InGaPAs, (11-20) film, about 8 Å thick (on the ordered crystal's own axes), with Sb for the outermost As by HSE06@PBE => calculated min. direct gap 2.091 eV
MgSiSb2 (No. 33) by HSE06@PBE => calculated min. direct gap 1.466 eV
CdPSe3 (No. 148) by LAK => calculated min. direct gap 2.188 eV
CuNbO3 (C2/m), (100) surface, 10.2 Å film by HSE06 hybrid DFT => calculated min. direct gap 2.555 eV; vs experiment: bulk CuNbO3 (Pc): band gap = 1.57 eV (powder, diffuse reflectance)
ordered In0.25Al0.75As (No. 8), (010) facet, 4.1 Å film by HSE06@PBE => calculated min. direct gap 2.679 eV
MgNaAs (No. 129), (100) facet, 10.9 Å film by LAK => calculated min. direct gap 1.448 eV
platinum disulphide (No. 164), atomically thin sheet, 5 layers by PBE+D3(BJ) => calculated min. direct gap 0.878 eV
O3-ScNaO2 by RPBE => calculated min. direct gap 4.798 eV